Calculated properties

compound  symmetry  system  theory  remark  result  lab value
molybdenum carbide (MoC2)  I4/mmm, No. 139  -  PBEsol  -  lowest optical phonon at the zone centre (negative if imaginary) 131.8 cm⁻¹  -
MgCoAu  Amm2  at 5 GPa  PBE  -  lattice constant a 4.289 Å; lattice constant b 8.461 Å; lattice constant c 4.978 Å; density 10.30 g/cm³; mean distance to the nearest neighbour 2.582 Å  -
rutile TiO2  P42/mnm, No. 136  (100)-plane biaxial strain: +3%, cell clamped out of plane  PBE  without LO-TO splitting  highest zone-center phonon frequency 707 cm⁻¹  unstrained TiO2 (rutile, P42/mnm): highest zone-centre phonon 826 cm⁻¹ (B2g, highest Raman-active mode)
B1 TaC  -  -  PBEsol  -  bulk modulus 346 GPa  bulk modulus 330 GPa (298 K, isothermal)
Si7C3  R3m, No. 160  -  PBE  -  formation energy 0.21 eV per atom  -
zirconium molybdenum nitride (ZrMo5N6)  C2/m, No. 12  (001)-plane biaxial strain: +1.6%, cell clamped out of plane  r2SCAN  -  mean distance to the nearest neighbour 2.180 Å; shortest distance from N to its first shell of neighbours 2.155 Å; longest distance from N to its first shell of neighbours 2.310 Å  -
B4SbAs2P  P-42m, No. 111  -  revPBE  -  hole mass (harmonic mean over directions) 0.245 m_e  -
Hg3S2Te  P3m1, No. 156  -  PBE  -  density 7.312 g/cm³; mean distance to the nearest neighbour 2.630 Å; lattice constant a 4.386 Å; lattice constant c 10.81 Å; mean distance from the Hg site to its 4 nearest neighbours 2.697 Å  -
ordered NiSn0.75Si0.25  Pm, No. 6  +3% biaxial strain parallel to (010)  PBEsol  -  density of states within about 0.2 eV of the Fermi level 0.326 states/eV per atom; energy relative to the unstrained cell 6.041 meV/atom; mean in-plane stress, positive in tension 2.050 GPa  -
Ni2NF  P-4m2, No. 115  -  PBE  doubtful: it includes the strain energy of another functional's geometry  formation energy -0.38 eV per atom  -
ZnB4In  Pmmm  -  PBE  -  density of states within about 0.2 eV of the Fermi level 0.142 states/eV per atom  -
GaBP2  R3m, No. 160  -  r2SCAN  -  calculated smallest direct gap 1.534 eV  -
wurtzite BN  -  +2% [11-20] uniaxial strain  PBEsol  -  volume 6.0 Å³ per atom  unstrained BN (F-43m): volume 5.91 Å³/atom (diffraction)
Fe-Co-Pt compound FeCo2Pt  P2/m, No. 10  -  LDA  -  net magnetic moment 1.54 μB per atom  -
TaMoS2Se2  P3m1, No. 156  -1.5% biaxial strain parallel to (0001)  PBE+D3(BJ)  -  density of states within about 0.4 eV of the Fermi level 0.363 states/eV per atom; energy relative to the unstrained cell 7.078 meV/atom; mean in-plane stress, positive in tension -3.742 GPa  -
delta-GaSe  -  +1.5% biaxial strain parallel to (0001)  PBE0@PBE  -  calculated smallest direct gap 1.748 eV  GaSe (P63mc): band gap 3.5 eV (film, 1 layer, 77 K, scanning tunnelling spectroscopy)
iron nickel oxide (FeNiO2)  C2/m, No. 12  -1% biaxial strain parallel to (100)  PBE  -  largest spin moment on one atom 3.340 μB; energy relative to the unstrained cell 1.156 meV/atom; mean in-plane stress, positive in tension -1.637 GPa  -
KLiTaNbO6  R3, No. 146  -  PBEsol  -  formation energy -2.66 eV per atom  -
ReO3-type WO3  -  -1% [110] uniaxial strain  PET-OMAD-S (machine-learned potential)  -  energy relative to the unstrained cell 0.961 meV/atom; uniaxial stress, positive in tension -2.206 GPa  -
Sc2In2AlGaN6  Cm, No. 8  -  PBE  -  volume 13.8 Å³ per atom  -
Ca4AsI5  I4/mmm, No. 139  -  revPBE+D3(BJ)  doubtful: it includes the strain energy of another functional's geometry  formation energy -1.73 eV per atom  -
FeMn3  Pm-3m  -  AM05  doubtful  volume 10.2 Å³ per atom  -
NbNiSi  F-43m  -  PBE  -  formation energy -0.38 eV per atom  -
calcium cadmium zinc oxide (CaCd2ZnO4)  P3m1, No. 156  -  PET-OMat-S (machine-learned potential)  -  elastic constant C44 18.61 GPa; Poisson's ratio (Hill average) 0.397; longitudinal speed of sound in a polycrystal 4.811 km/s; transverse speed of sound in a polycrystal 1.990 km/s; elastic Debye temperature 265.3 K  -
Ni2CuSn  Fm-3m  -  PBE  -  calculated band gap 0.00 eV  -
Pd2CoNiGe2  P-6m2  -  PBEsol  -  density of states within about 0.2 eV of the Fermi level 0.588 states/eV per atom  -
wurtzite InP  P63mc, No. 186  -  HSE06  -  calculated band gap 1.53 eV  InP (P63mc): band gap 1.42 eV (nanostructure, 300 K, photoluminescence)
Rh-Cu-Al compound RhCuAl2  Fm-3m, No. 225  -  revPBE  -  density of states within about 0.2 eV of the Fermi level 0.360 states/eV per atom; mean Fermi velocity 8.375 10⁵ m/s  -
KAlGeO4  P31c, No. 159  -  PBE0@PBE  -  calculated smallest direct gap 6.466 eV  -
ordered Sn0.125Ge0.125Si0.75  Pm, No. 6  -  HSE06  doubtful: the step to a band edge, which was taken from another method's bands, may not hold here  calculated band gap 0.82 eV  -
Ag-Cu-Sn compound Ag5CuSn2  Pm, No. 6  +1% [100] uniaxial strain, lateral dimensions fixed  r2SCAN  -  calculated band gap 0.00 eV  -
Na2GeO3  Cmc21, No. 36  +0.75% biaxial strain parallel to (001)  SevenNet-l3i5 (machine-learned potential)  -  energy relative to the unstrained cell 0.563 meV/atom; mean in-plane stress, positive in tension 0.821 GPa  -